Computed values

Mg$_3$Rh$_2$Sb$_4$ (Cc) / r2SCAN+rVV10 / density 6.30 g/cm³ / energy above competing phases 159 meV/atom / cohesive energy 3.52 eV/atom / states at Fermi level 0.32 per eV per atom
Y$_{10}$B$_{14}$O$_3$ (P$\bar{3}$m1) / r²SCAN / net magnetic moment 0.00 μB per atom
Pb$_2$SbF (R$\bar{3}$m) / r2SCAN+rVV10 / bulk modulus 51 GPa
GaAlBN$_3$ (P2$_1$) / r²SCAN / calculated least direct gap 2.61 eV
Sc$_5$MgSi (C2/m) / r²SCAN / density 2.91 g/cm³ / energy above competing phases 53 meV/atom / cohesive energy 4.06 eV/atom / states at Fermi level 0.69 per eV per atom
Sc$_2$ZrO$_5$ (P31m) / r²SCAN / formation energy -3.75 eV per atom
AgGeF$_3$ (P2$_1$/c) / r2SCAN+rVV10 / calculated least direct gap 3.96 eV
Ti$_7$Co$_5$B$_6$ (P6/mmm) / r²SCAN (remark: the magnetic order is undecided) / largest atomic moment 1.60 μB / magnetisation 0.00 T / size of the spin polarisation at Fermi level 3 % / lead of parallel spins over the best other order -1 meV per magnetic atom
FeNb2O7 (P-1) / r2SCAN+U+rVV10 / energy above competing phases 56 meV/atom
BaVC (Pmm2) / r²SCAN / net magnetic moment 0.02 μB per atom
BiP$_2$O$_6$F (P$\bar{1}$) / r2SCAN+rVV10 / formation energy -2.26 eV per atom
Ag$_{16}$Zn$_{15}$MnF$_{48}$ (I4/mmm) / r²SCAN (remark: the magnetic order is undecided) / largest atomic moment 3.94 μB / magnetisation 0.06 T / lead of parallel spins over the best other order 0.0 meV per magnetic atom
Ti$_4$AlC$_3$ (10$\bar{1}$0) (P6$_3$/mmc) / r²SCAN / surface energy 2.15 J/m²
Mn$_3$GeC (Pm$\bar{3}$m) / r²SCAN / formation energy -0.10 eV per atom
BiCu$_2$O$_2$(PO$_4$) (Pnma) / r2SCAN+rVV10 / shear modulus 49 GPa / Young's modulus 130 GPa
O1-CoO$_2$ / r2SCAN+U+rVV10 / volume 9.8 Å³ per atom [experimental value: CoO2 (Cm): volume = 10.12 Å³/atom (diffraction)]
ScS2 (P2/c) / r2SCAN+rVV10 / density 2.77 g/cm³ / energy above competing phases 28 meV/atom / cohesive energy 5.27 eV/atom
AuGaSiF$_6$ (P$\bar{1}$) / r²SCAN / net magnetic moment 0.00 μB per atom
K$_4$BN$_2$Cl (P$\bar{1}$) / r²SCAN / formation energy -0.93 eV per atom
Al$_2$RhO$_5$ (C2/c) / r²SCAN / largest atomic moment 0.31 μB / magnetisation 0.00 T / lead of parallel spins over the best other order -8 meV per magnetic atom
TeO$_3$ (Fd$\bar{3}$m) / r²SCAN / density 4.66 g/cm³ / energy above competing phases 27 meV/atom / cohesive energy 3.61 eV/atom [experimental value: TeO3 (α): density = 5.07 g/cm³]
ScAlNb$_2$Te$_6$ (P3m1) / r2SCAN+rVV10 (remark: the magnetic order is undecided) / net magnetic moment 0.05 μB per atom
ZrIr$_2$Pt (111) (P4/mmm) / r²SCAN / work function 4.89 eV
LiMoO$_3$ (Cc) / r2SCAN+U (remark: the magnetic order is undecided) / net magnetic moment 0.00 μB per atom